r2SCAN+D4 run on rhombohedral ordered Ga0.5Al0.5P [R3m, #160], +2.4% biaxial strain in the (0001) plane finished: strain energy = 14.46 meV atom⁻¹, half-trace of the in-plane stress tensor (compression negative) = 4.605 GPa
DFT (PBE) run on Cs2TlBiBr6 [Fm-3m] finished: a-axis length = 12.10 angstrom, ρ_calc = 4.348 g/cm³, mean nearest-neighbor separation = 3.187 angstrom
DFT (PBE) run on tetragonal HgMnTe2 [P-4m2, #115], -0.75% biaxial strain in the (001) plane finished: ε⊥ (normal to the (001) plane) = 1.035 %
DFT (PBE) run on rhombohedral BaHf2O6Sr [R3m, #160] (remark: doubtful) finished: CBM effective mass = 0.47 m0
DFT (PBEsol) run on orthorhombic AlCo2Pt [Pmmm, #47], -1.6% biaxial strain in the (100) plane finished: V/N = 12.0 A^3/atom
r2SCAN meta-GGA run on orthorhombic AlBi2CuZn [Pmmm, #47] finished: V/N = 23.2 A^3/atom
PET-OMat-S (machine-learned potential) run on hexagonal As7Co9Mg5 [P-6, #174] finished: V/N = 14.1 A^3/atom
DFT (PBE) run on orthorhombic ordered Mg0.375Zn0.625O [Imm2, #44], +0.75% biaxial strain in the (010) plane finished: V/N = 13.0 A^3/atom
rev-vdW-DF2 run on tetragonal CdGeO2 [P4/nmm, #129] finished: V/N = 14.8 A^3/atom
DFT (PBE) run on rhombohedral AlAuN2 [R3m, #160] finished: lowest Γ-point phonon frequency excluding acoustic modes (imaginary reported as negative) = 104.2 cm^-1
DFT-LDA run on beta-Si3N4 [P63/m], started as P63 finished: calculated Eg^dir = 4.280 eV [experimental value: Si3N4 (Fd-3m): band gap = 4.85 eV (powder, soft X-ray emission and absorption)]
PBEsol+D3(BJ) run on wurtzite CdTe [P63mc] finished: V/N = 32.6 A^3/atom [experimental value: CdTe (F-43m): volume = 34.01 Å³/atom (diffraction)]
DFT (PBEsol) run on tetragonal BiF6K2Na [P4/mmm, #123] finished: V/N = 18.7 A^3/atom
DFT (PBE) run on DyFeB3C [Pbam] finished: V/N = 9.3 A^3/atom
DFT (PBEsol) run on rhombohedral ordered Ga0.2Al0.8N [R3m, #160] finished: V/N = 10.7 A^3/atom
MACE-MPA-0 (machine-learned potential) run on monoclinic GeSi3Sn2 [Cm, #8], -1.5% uniaxial strain along [001] finished: strain energy = 1.316 meV atom⁻¹, uniaxial stress σ (positive in tension) = -1.105 GPa